Simulation summary

In2O3 (indium sesquioxide) (space group P3_121); r²SCAN (remark: doubtful); directionally averaged hole effective mass (harmonic mean) 1.983 m_e
Sc3YB2N6 (space group Cm), -3% equibiaxial strain in (100); PBEsol; elastic strain energy 16.59 meV per atom; mean biaxial stress (tension positive) -6.211 GPa
cobalt lead sulfide CoPb3S4 (space group Cmmm), cell parameters taken from SnPb3S4; PBEsol; magnetic moment per atom 0.37 μB/atom
Cs2Ge2Cl3Br3 (space group Cm), +2.4% equibiaxial strain in (001); SevenNet-0 (machine-learned potential); elastic strain energy 1.913 meV per atom; mean biaxial stress (tension positive) 0.332 GPa
bismuth phosphide Bi3P (space group Cm); PBE; enthalpy of formation 0.09 eV per atom
lanthanum scandium hafnium oxide LaScHf2O7 (space group C2/c), 33% unlike-species pairs, C2 ordering; PBEsol; enthalpy of formation -3.48 eV per atom
InGaN2 (space group R3m); LDA; atomic volume 13.2 A^3/atom
InGaZnO4 (space group R3m), +2.4% uniaxial strain along [11-20]; PBE; calculated energy gap 1.03 eV; vs lab value: unstrained InGaZnO4 (R-3m): band gap 3.27 eV (powder, optical gap)
MgCd7S6Se2 (space group P3m1); r²SCAN; enthalpy of formation -0.88 eV per atom
La2LuAlO6 (space group Pm); PBEsol; density ρ 6.091 g/cm³; mean nearest-neighbour distance 2.021 Å; unit cell dimension a 5.956 Å; lattice constant b 3.906 Å; c lattice constant 7.139 Å; cell angle beta (conventional cell) 109.1 degrees
Pb6C5Ge (space group P3m1); SevenNet-0 (machine-learned potential); c11 105.9 GPa; c12 65.32 GPa; c13 59.60 GPa; c33 116.1 GPa; c44 -2.97 GPa
NaO (space group P63/mmc); AM05; enthalpy of formation -0.49 eV per atom; vs lab value: Na2O2 (P-62m): formation enthalpy -504.6 kJ/mol (298 K)